Computed values

## RbIn2GaI4 (P2/m)
PET-OMat-S (machine-learned potential) results
remark: without LO-TO splitting
highest phonon wavenumber at q = 0 (without LO–TO splitting): 86 cm^-1

## Mn2FeAl5 (Amm2)
SevenNet-l3i5 (machine-learned potential) results
isotropic shear modulus μ (Hill approximation): 41.94 GPa
E_VRH: 112.3 GPa
VRH Poisson's ratio: 0.339
longitudinal sound speed in the polycrystalline material: 6.105 km/s
vt (polycrystal): 3.011 km/s
θD from elastic constants: 422.8 K

## TiNi2Pd2Cu3 (P4mm)
r²SCAN results
remark: doubtful: it includes the strain energy of another functional's geometry
formation energy: -0.26 eV per atom

## CoRhCl6 (R-3), pressurized to 6 GPa
MACE-MPA-0 (machine-learned potential) results
average volume per atom: 17.6 Å³ per atom

## Fe3CoNi8 (C2/m)
MEAM (force field) results
average volume per atom: 11.2 Å³ per atom

## Ir2PtNi (Cmcm)
MACE-MPA-0 (machine-learned potential) results
isotropic shear modulus μ (Hill approximation): 122.6 GPa
E_VRH: 324.2 GPa
energy difference ΔE with respect to the I-4m2 phase: 58.48 meV atom⁻¹
VRH Poisson's ratio: 0.322
longitudinal sound speed in the polycrystalline material: 4.973 km/s
vt (polycrystal): 2.547 km/s

## beta-PbO2 (P42/mnm)
SCAN+rVV10 results
formation energy: -0.97 eV per atom
experimental value: formation enthalpy = -277 kJ/mol (tetragonal)

## Cu7Cd (Fm-3m)
GFN1-xTB (tight binding) results
remark: without LO-TO splitting
highest phonon wavenumber at q = 0 (without LO–TO splitting): 150 cm^-1

## CdHfF6 (P-3)
r²SCAN results
remark: doubtful: it includes the strain energy of another functional's geometry
ΔE relative to the R-3 configuration: 142.9 meV atom⁻¹

## KAlO2 (Pbca), (001) plane strained biaxially by +1.6%, remaining dimensions unchanged
PBEsol results
theoretical band-gap energy: 3.92 eV

## NbMo2O6 (P4_2/mnm)
r2SCAN+rVV10 results
remark: doubtful: it includes the strain energy of another functional's geometry
formation energy: -2.30 eV per atom

## Zr3Pd2NiAl3 (P-62m)
SevenNet-0 (machine-learned potential) results
remark: doubtful: it relaxed to a cell whose proportions differ from the given one's by over 8%
average volume per atom: 17.4 Å³ per atom

## LiO (F-43m)
LDA results
DOS within ~0.2 eV of EF: 1.769 states/eV per atom
avg. Fermi velocity vF: 1.750 10⁵ m/s
energy difference ΔE with respect to the P63/mmc phase: 798.8 meV atom⁻¹

## CrGaF6 (P-3)
vdW-DF2 results
remark: doubtful
conduction-band effective mass: 5.10 m0

## TlRuCrO6 (P312)
SevenNet-0 (machine-learned potential) results
isotropic shear modulus μ (Hill approximation): 13.78 GPa
E_VRH: 39.09 GPa
elastic stiffness coefficient c11: 153.0 GPa
elastic stiffness coefficient c12: 103.0 GPa
elastic stiffness coefficient c13: 53.23 GPa
elastic stiffness coefficient c33: 75.02 GPa

## SbTeSe4 (P2/m)
r2SCAN+D3(BJ) results
crystallographic density Dx: 5.828 g/cm3
average nearest-neighbor distance: 2.793 angstrom

## GeTe2 (Pa-3), on the lattice of PbTe2
r²SCAN results
average nearest-neighbor distance: 2.955 angstrom
average Ge-site bond length (6 nearest neighbors): 3.270 angstrom

## Al2Te3 (Imm2)
CHGNet 0.3.0 (machine-learned potential) results
average volume per atom: 33.2 Å³ per atom

## InSnO3 (P-31m), -2.4% biaxial strain parallel to (0001)
r²SCAN results
median optical excitation energy: 6.831 eV
total energy per atom referenced to zero strain: 12.21 meV atom⁻¹
average in-plane stress (tensile positive): -4.620 GPa

## Sr2LiAuIn4 (Amm2)
r²SCAN results
DOS within ~0.2 eV of EF: 0.390 states/eV per atom

## Sr2Ta2O7 (Cmc21), +1.5% uniaxial strain along [010], other dimensions held
PBEsol results
remark: doubtful
reciprocal of the direction-averaged inverse hole effective mass: 1.844 m0

## ReO3-type ScF3, -3% axial strain in the [110] direction
PBEsol results
softest optical mode frequency at q = 0 (negative if unstable): 103.7 cm^-1
relative permittivity εr (electronic contribution, averaged over directions): 2.257
direction-averaged n(0): 1.502
experimental value: unstrained ScF3 (Pm-3m): refractive index = 1.4 (single crystal, refractometry at 589 nm)

## NaGaTe2 (P-4m2)
HLE17 results
median optical excitation energy: 4.792 eV

## Zn3Cd3SSe5 (P3m1)
PET-OMat-S (machine-learned potential) results
softest optical mode frequency at q = 0 (negative if unstable): 25.19 cm^-1

## GaAl4BAs6 (P3m1)
GFN1-xTB (tight binding) results
isotropic shear modulus μ (Hill approximation): 29.20 GPa
E_VRH: 77.51 GPa
elastic stiffness coefficient c11: 115.0 GPa
elastic stiffness coefficient c12: 57.44 GPa
elastic stiffness coefficient c13: 46.41 GPa
elastic stiffness coefficient c33: 142.9 GPa

## MnRu4CuGa2 (P4/mmm)
PBEsol+DMFT results
largest long-lived d-shell local moment in the paramagnetic state: 2.802 μB
instantaneous d-shell moment (maximum over sites): 3.136 μB

## TiZr3S4Se4 (P3m1)
r2SCAN+D3(BJ) results
reciprocal of the direction-averaged inverse hole effective mass: 0.297 m0

## Mg3RuPd2InPb2 (Amm2)
HSE06 results
DOS within ~0.2 eV of EF: 0.394 states/eV per atom

## BaAl2ZrO6 (P4/mmm), pressurized to 20 GPa
PBEsol results
theoretical band-gap energy: 1.79 eV

## C22H25Br2NO2S2Si (P-1)
MACE-MPA-0+D3(BJ) (machine-learned potential) results
average volume per atom: 11.8 Å³ per atom
experimental value: volume = 11.69 Å³/atom (293 K, diffraction)

## Ba5SrTi4O14 (Amm2)
PBEsol results
remark: doubtful
reciprocal of the direction-averaged inverse hole effective mass: 1.355 m0

## MnFe2Si3 (Cmmm)
PBEsol results
longitudinal sound speed in the polycrystalline material: 7.864 km/s
vt (polycrystal): 4.486 km/s
θD from elastic constants: 633.5 K